formula; space group; theory; formation energy [eV per atom]; observed
α-sodium ferrite; -; r2SCAN+U; -1.8; formation enthalpy -698 kJ/mol (trigonal, 298 K)
lithium bismuthate; Pnma; r2SCAN; -1.3; -
ZrSb3; Im-3m; r2SCAN+rVV10; -0.1; -
SnHgBa; P6_3/mmc; r2SCAN+rVV10; -0.7; -
potassium niobate; Pnma; PBEsol; -2.6; KNbO3 (orthorhombic perovskite, Amm2): formation enthalpy -2.769 eV/atom (powder, 298 K, oxide melt solution calorimetry with thermochemical cycle)
LiSb5S8; P-1; r2SCAN+rVV10; -0.5; -
Al2Sr3Si2; Immm; r2SCAN; -0.5; -
KAg6BiO8; Pm-3; r2SCAN; -0.5; -